DFT results

Cd6S2Se3Te (P3m1) by DFT-r2SCAN → volume 28.7 Å³ per atom
SrAl2ZrO6 (P4/mmm), in the BaAl2ZrO6 lattice by HSE06@PBE → calculated smallest direct gap 4.172 eV
4H-SiC (P63mc) by revPBE → calculated smallest direct gap 3.341 eV; vs measured: SiC (3C, F-43m): smallest direct gap = 6.0 eV (298 K)
Ni3SSe2 (P3m1) by SevenNet-l3i5 (machine-learned potential) → volume 17.0 Å³ per atom
Ga4TeSeS2 (P3m1), biaxial ε∥ = +1%, (0001) plane by HSE06@PBE → calculated band gap 0.94 eV
Al (Fm-3m) by SevenNet-l3i5 (machine-learned potential) → shear modulus (Hill average) 17.52 GPa, Young's modulus (Hill average) 48.82 GPa, elastic constant C11 103.6 GPa, elastic constant C12 62.04 GPa, elastic constant C44 15.64 GPa; vs measured: shear modulus = 26 GPa (bulk), Young's modulus = 70 GPa (fcc), C11 = 106.75 GPa (single crystal, 298 K), C12 = 61.3 GPa (fcc), C44 = 28.2 GPa (300 K)
Hf2TiVO8 (P2) by DFT-PBEsol → lattice constant a 5.445 Å, lattice constant b 5.463 Å, lattice constant c 5.675 Å, density 6.527 g/cm³, mean distance to the nearest neighbour 1.933 Å, β of the conventional cell 118.4 °
FeSbS4 (Cmmm) by DFT-PBE → density 4.134 g/cm³, mean distance to the nearest neighbour 2.363 Å, lattice constant a 8.015 Å, lattice constant b 8.341 Å, lattice constant c 3.675 Å, mean distance from the Sb site to its 6 nearest neighbours 2.594 Å
ordered Sn0.125Si0.375Ge0.5 (P-43m), biaxial ε∥ = +1%, (001) plane by DFT-PBE → lowest optical phonon at the zone centre (negative if imaginary) 70.69 cm⁻¹
ordered Cd0.5Hg0.5Se (P-4m2), biaxial ε∥ = +1%, (001) plane by DFT-PBE → energy relative to the unstrained cell 0.612 meV/atom, mean in-plane stress, positive in tension 0.343 GPa
Bi2MnFeO6 (R3) by vdW-DF-cx → density of states within about 0.2 eV of the Fermi level 0.405 states/eV per atom, spin polarisation near the Fermi level -97.15 %, largest spin moment on one atom 3.512 μB
Mn2YNbO6 (Cc) by MACE-MPA-0 (machine-learned potential) (remark: without LO-TO splitting) → highest zone-center phonon 662 cm⁻¹
B2 CoFe (Pm-3m), -3.6% biaxial strain in the (001) plane, other dimensions held by DFT-PBEsol (remark: without LO-TO splitting) → highest zone-center phonon 282 cm⁻¹
α-tin by GFN1-xTB (tight binding) → Vickers hardness (empirical estimate) 2.578 GPa, longitudinal speed of sound in a polycrystal 3.772 km/s, transverse speed of sound in a polycrystal 1.727 km/s, elastic Debye temperature 178.1 K; vs measured: Debye temperature = 210 K (gray, calorimetric, low-temperature limit); Sn (I41/amd): Vickers hardness = 5 kgf/mm², transverse speed of sound = 1.67 km/s (298 K); Sn (phase not stated): longitudinal speed of sound = 3.32 km/s (plate (bulk) velocity)
ordered Ga0.5Al0.5N (R-3m), under 3 GPa by DFT-PBEsol → change in volume -1.170 %
PdSe2 (palladium diselenide) (Pbca) by optB88-vdW (remark: doubtful: the cell's symmetry or starting geometry may have kept it from a lower structure) → volume 21.0 Å³ per atom; vs measured: volume = 21.20 Å³/atom (diffraction)